Simulation summary

Within MACE-MPA-0 (machine-learned potential), trigonal Na2TiAlTe4 [#164] (superlattice with 2/2 periodicity) is found to have a heat of formation of -0.7 eV per atom.

A15 V3Ir was studied in AM05 (remark: doubtful: it includes the strain energy of another functional's geometry), where its heat of formation equals -0.5 eV per atom.

tetragonal YZnAsO [#129] was studied in SevenNet-l3i5 (machine-learned potential), where its heat of formation equals -1.8 eV per atom.

Within BEEF-vdW, hexagonal Ti2AlO [#194] is found to have a heat of formation of -1.5 eV per atom.

Within MACE-MPA-0 (machine-learned potential), tetragonal MnFeNi4GaSi [#99] (superlattice with 2/2 periodicity) is found to have a heat of formation of -0.3 eV per atom.

In the lab, RhAl (Pm-3m) shows a formation enthalpy of -212.7 kJ/mol, or -1.102 eV/atom (powder, direct synthesis calorimetry). Within HSE06, B2 rhodium aluminide [#221] (remark: doubtful: it includes the strain energy of another functional's geometry) is found to have a heat of formation of -1.4 eV per atom.

Within rMS-RPBEl, tetragonal ZrRu2Si2 [#139] (remark: doubtful: it includes the strain energy of another functional's geometry) is found to have a heat of formation of -0.8 eV per atom.

Within PBEsol, monoclinic Pb3S2I2 [#12] is found to have a heat of formation of -0.6 eV per atom.

Within HSE06, TiW [Pm-3m] (remark: doubtful: it includes the strain energy of another functional's geometry) is found to have a heat of formation of 0.2 eV per atom.

Within MACE-MPA-0 (machine-learned potential), trigonal Cr3Fe3N2 [#150] (superlattice with 1/1 periodicity) is found to have a heat of formation of -0.2 eV per atom.

tetragonal Fe2Co4AlGa [#123] (superlattice with 1/1 periodicity) was studied in PBEsol, where its heat of formation equals -0.3 eV per atom.

Within MACE-MPA-0 (machine-learned potential), tetragonal Ta4FeCo [#97] is found to have a heat of formation of -0.2 eV per atom.